At the r2SCAN+rVV10 level, ThIn2Br6 [C2/c] shows an energy above hull of 0.0 meV/atom, a cohesive energy of 3.71 eV/atom, a density of 5.49 g/cm³ and a formation energy with spin-orbit coupling of -1.423 eV/atom.
At the DFT (r2SCAN) level, Sc2Se2S [Immm] shows an electron Frohlich coupling of 0.960, an electron polaron binding of 39 meV, an electron polaron mass of 0.57 m_e, a hole Frohlich coupling of 0.810, a hole polaron binding of 33 meV and a hole polaron mass of 0.40 m_e.
At the r2SCAN+rVV10 level, alpha-MnTe (remark: without LO-TO splitting) shows a top optical phonon of 184 cm⁻¹. As measured, MnTe (F-43m) has a highest zone-centre phonon of 190 cm⁻¹ (film, 17 K, Raman scattering).
According to r2SCAN+rVV10, MgCaSrSbAs [Cmc21] has a volume of 29.2 Å³ per atom.
According to DFT (r2SCAN), Pa2PbO6 [P-3m1] has an energy above hull of 0.0 meV/atom, a cohesive energy of 6.94 eV/atom, a density of 9.88 g/cm³ and a formation energy with spin-orbit coupling of -3.294 eV/atom.
According to DFT (r2SCAN), Ga2BiS4 [P4/nnc] (absolute temperature 600 K) has a lattice thermal conductivity within one 100 nm grain (a) of 1.1 W/(m K), a lattice thermal conductivity within one 100 nm grain (b) of 1.1 W/(m K) and a lattice thermal conductivity within one 100 nm grain (c) of 2.6 W/(m K).
At the HSE06 + SOC level, n-type carriers in CuBiOSe [P4/nmm] shows a highest power factor over relaxation time (with a coefficient of at least 100 microvolt per K, 300 K) of 3.5 ×10¹⁰ W/(m K² s), a highest power factor over relaxation time (with a coefficient of at least 100 microvolt per K, 600 K) of 16 ×10¹⁰ W/(m K² s) and a highest power factor over relaxation time (with a coefficient of at least 100 microvolt per K, 900 K) of 49 ×10¹⁰ W/(m K² s).
According to HSE06 + SOC, electrons in Mg4HgS5 [R3m] has a Seebeck coefficient at 300 K (doping 1e+18 per cm³) of -335 μV/K, a Seebeck coefficient at 300 K (doping 1e+19 per cm³) of -155 μV/K and a Seebeck coefficient at 300 K (doping 1e+20 per cm³) of -40 μV/K.
At the DFT (r2SCAN) level, β-Ta [P42/mnm] (absolute temperature 300 K) (remark: metallic, and in good metals electrons carry most of the heat; the lattice part leaves out scattering by electrons, so may be too high) shows an electronic thermal conductivity by Wiedemann Franz at 300 K of 3.7 W/(m K), a lattice thermal conductivity (a) of 6.6 W/(m K), a lattice thermal conductivity (b) of 6.6 W/(m K) and a lattice thermal conductivity (c) of 12 W/(m K). In the lab, Ta (bcc, Im-3m) shows a thermal conductivity of 54.4 W/(m K) (273 to 373 K) and a thermal conductivity of 57.5 W/(m K) (300 K).
At the hybrid DFT (HSE06) level, K2PtCl6-type Rb2TeCl6 shows an electronic permittivity of 3.28, a refractive index of 1.81, a birefringence of 0.000, a reflectance below the gap of 0.083 and an electronic polarisability of 26.9 Å³ per formula unit. In the lab, Rb2TeCl6 (Fm-3m) shows a refractive index of 1.867 (K2PtCl6 type, at 589 nm).
At the DFT (r2SCAN) level, cubic antiperovskite BiCa3N shows a band edge's slope at 300 K (conduction edge at a fixed lattice) of -0.05 meV/K, a band edge's zero point shift (conduction edge at a fixed lattice) of -29 meV and a band edge's shift at 300 K (conduction edge at a fixed lattice) of -35 meV.
According to DFT (r2SCAN), SrMnSbF [P4/nmm] has a rms displacement at 298 K (Sr, c) of 0.110 Å, a rms displacement at 298 K (Sr, perpendicular to c) of 0.096 Å, a rms displacement at 298 K (Mn, c) of 0.111 Å, a rms displacement at 298 K (Mn, perpendicular to c) of 0.099 Å, a rms displacement at 298 K (Sb, c) of 0.097 Å and a rms displacement at 298 K (Sb, perpendicular to c) of 0.095 Å.